Calculated properties

Experiment gives C6H8O2 (C2/c) a volume of 9.31 Å³/atom (150 K, diffraction).
Q: What does rVV10 give for C6H8O2 [C2/c] (remark: doubtful: two programs disagree under rVV10)?
A: The volume is 9 Å³ per atom.

Experimentally, unstrained MnGe (B20, P213) has an ordered moment of 1.81 μB (for Mn, neutron powder diffraction).
Task: estimate the DFT (LDA) result for B20-type MnGe (+3% axial strain in the [001] direction).
Answer: N(E) within ~0.2 eV of E<sub>F</sub> 0.441 states/eV per atom, spin polarization near the Fermi level -26.09 % and highest spin moment of any atom 2.268 μ_B

Task: estimate the mBEEF result for AuNi<sub>2</sub>Pd<sub>9</sub> [P4/mmm] (3 GPa).
Answer: N(E) within ~0.4 eV of E<sub>F</sub> 1.057 states/eV per atom, spin polarization near the Fermi level -43.18 % and highest spin moment of any atom 1.085 μ_B

Task: estimate the DFT-PBEsol result for Au3Mg4 [I4/mmm].
Answer: softest optical mode frequency at q = 0 (negative if unstable) 46.93 cm-1

Q: What does DFT-PBEsol give for ordered CsHgBrI<sub>1.5</sub>Cl<sub>0.5</sub> [Pm] (-0.8% axial strain in the [001] direction) (remark: doubtful)?
A: The m<sub>h</sub>* (harmonic average over directions) is 1.791 m_0.

Experiment gives Sc2Sb (P4/nmm) a volume of 23.09 Å³/atom (293 K, diffraction).
Task: estimate the PET-MAD-S 1.6 (machine-learned potential) result for Sc2Sb [P4/nmm].
Answer: volume 23 Å³ per atom

Q: What does DFT (r2SCAN) give for InAl3BP5 [R3m]?
A: The optical absorption threshold at 10 per micron is 3.211 eV, the reflectance at 589 nm is 27.93 %, the n(589 nm) is 3.240, the extinction coefficient k at 589 nm is 0.072, the n(193 nm) is 1.635 and the extinction coefficient k at 193 nm is 2.891.

Q: What does optB88-vdW give for Al<sub>4</sub>Nb<sub>2</sub>Y [I4/mmm] (remark: without LO-TO splitting)?
A: The maximum zone-center phonon frequency (no LO-TO splitting) is 366 cm-1.

Q: What does M05-2X give for ordered CsPbI<sub>0.75</sub>Cl<sub>2.25</sub> [Pm] ((100) biaxial strain, ε = +3%)?
A: The computed minimum direct band gap is 5.962 eV.

Q: What does hybrid DFT (HSE06) give for Fe<sub>4</sub>Pt<sub>3</sub> [R3]?
A: The computed bandgap is 0.0 eV.

Task: estimate the rev-vdW-DF2 result for LiO2Br [P42/ncm] (remark: doubtful).
Answer: unit-cell edge length c 9.581 angstrom

Task: estimate the PET-OMat-S (machine-learned potential) result for Zr<sub>3</sub>O [R-3c] (+0.75% axial strain in the [11-20] direction).
Answer: energy difference ΔE with respect to the unstrained lattice 0.386 meV per atom and longitudinal stress in uniaxial tension (+) or compression (−) 0.919 GPa